DFT results

O2PbSn in Pma2, -1% biaxial strain in the (001) plane by rev-vdW-DF2 -> hole mass (harmonic mean over directions) 1.220 m_e, energy relative to the unstrained cell 1.498 meV/atom, mean in-plane stress, positive in tension -1.049 GPa
HfO6Pb2Ti in Pmm2 by DFT (PBE) (remark: doubtful) -> hole mass (harmonic mean over directions) 0.524 m_e
CdZnS2 in P3m1, +3% biaxial strain in the (10-10) plane by vdW-DF-C09 -> hole mass (harmonic mean over directions) 0.443 m_e, energy relative to the unstrained cell 11.96 meV/atom, mean in-plane stress, positive in tension 2.864 GPa
MgGeN2 in P3m1 by DFT (PBEsol) (remark: doubtful: the gap is so narrow that the bands may be inverted) -> hole mass (harmonic mean over directions) 0.329 m_e
LiNa2S3 in Amm2, +2% biaxial strain in the (001) plane, other dimensions held by RPBE -> hole mass (harmonic mean over directions) 0.952 m_e
O8Ti3Zr in C222, -1.5% uniaxial strain along [001] by GFN1-xTB (tight binding) (remark: doubtful) -> hole mass (harmonic mean over directions) 3.703 m_e
AlGaO6Sc2 in Cm by vdW-DF-cx (remark: doubtful) -> hole mass (harmonic mean over directions) 4.891 m_e
Al2ScInN4 in I-4m2 by DFT (PBEsol) (remark: doubtful) -> hole mass (harmonic mean over directions) 0.584 m_e
bismuth(III) bromide in P6_322, -4.5% biaxial strain in the (0001) plane, other dimensions held by GLLB-SC -> hole mass (harmonic mean over directions) 1.843 m_e
antifluorite magnesium methanide, -2.4% uniaxial strain along [001] by DFT (PBEsol) -> hole mass (harmonic mean over directions) 0.375 m_e, energy relative to the unstrained cell 7.139 meV/atom, uniaxial stress, positive in tension -7.242 GPa
CuO8ScW2 in P2 by DFT (PBEsol) (remark: doubtful) -> hole mass (harmonic mean over directions) 2.130 m_e
InN2Sc in P4/mmm by WC (remark: doubtful) -> hole mass (harmonic mean over directions) 0.525 m_e
tetrachlorostannane in P2/c, on the lattice of ZrCl4 by PBE+D3(BJ) (remark: doubtful) -> hole mass (harmonic mean over directions) 2.388 m_e
AlGa2P3 in P3m1 by r2SCAN+D3(BJ) -> hole mass (harmonic mean over directions) 0.286 m_e
InGaAl2O6 in R3, at 2.5 GPa by WC -> hole mass (harmonic mean over directions) 1.740 m_e
Mo4S3Se5 in Pm, +1% uniaxial strain along [100], other dimensions held by GFN1-xTB (tight binding) (remark: doubtful: it relaxed to a cell whose proportions differ from the given one's by over 8%) -> hole mass (harmonic mean over directions) 1.184 m_e, energy relative to the unstrained cell 0.796 meV/atom, uniaxial stress, positive in tension 1.300 GPa
AlF6LiZn in P312 by DFT (PBEsol) -> hole mass (harmonic mean over directions) 1.950 m_e, shear modulus (Hill average) 47.51 GPa, Young's modulus (Hill average) 122.4 GPa, elastic constant C11 160.5 GPa, elastic constant C13 67.67 GPa
Al2LuO6Y in P2_1/c by LAK -> hole mass (harmonic mean over directions) 1.286 m_e
O4Rb4Sn in P-1, +3% uniaxial strain along [100] by DFT (PBE) -> hole mass (harmonic mean over directions) 3.314 m_e, energy relative to the unstrained cell 0.604 meV/atom, uniaxial stress, positive in tension -0.134 GPa
hafnium(IV) silicate in F-43m by DFT (r2SCAN) (remark: doubtful) -> hole mass (harmonic mean over directions) 1.965 m_e
AlGa2InSe6 in Cm by DFT (PBE) (remark: doubtful) -> hole mass (harmonic mean over directions) 0.854 m_e
Al2HfO6Sr in P4/mmm, at 6 GPa by DFT (r2SCAN) -> hole mass (harmonic mean over directions) 0.855 m_e
InGaAlN3 in Imm2 by PBEsol+D3(BJ) -> hole mass (harmonic mean over directions) 0.376 m_e
Mg2ZnO3 in P-3m1, +3% uniaxial strain along [0001], other dimensions held by DFT (PBEsol) -> hole mass (harmonic mean over directions) 1.059 m_e
3R-tungsten(IV) sulfide, -2.4% biaxial strain in the (0001) plane by MS2 -> hole mass (harmonic mean over directions) 0.734 m_e [experimental value: WS2 (single layer, P63/mmc): hole mass 0.39 m_e (monolayer, film, 300 K, parabolic fit of ARPES bands)]
In3GaSe2S2 in P3m1, +1.5% biaxial strain in the (0001) plane by PBE+D3(BJ) -> hole mass (harmonic mean over directions) 0.328 m_e, energy relative to the unstrained cell 2.813 meV/atom, mean in-plane stress, positive in tension 1.188 GPa
baddeleyite-type hafnium(IV) oxide, -1.5% biaxial strain in the (100) plane by DFT (PBEsol) (remark: doubtful) -> hole mass (harmonic mean over directions) 2.529 m_e
lanthanum yttriate in P3m1 by DFT (PBEsol) (remark: doubtful) -> hole mass (harmonic mean over directions) 1.121 m_e
Cd3Te4Zn in Pm by GLLB-SC -> hole mass (harmonic mean over directions) 0.262 m_e
CaO6SrZr2 in P4/mmm by DFT (PBEsol) (remark: doubtful) -> hole mass (harmonic mean over directions) 1.239 m_e
SiGe3C4 in P-43m, +1% uniaxial strain along [001] by r2SCAN+D3(BJ) -> hole mass (harmonic mean over directions) 0.450 m_e, energy relative to the unstrained cell 1.065 meV/atom, uniaxial stress, positive in tension 3.070 GPa
F4K2OSe in Cmcm by SCAN -> hole mass (harmonic mean over directions) 6.350 m_e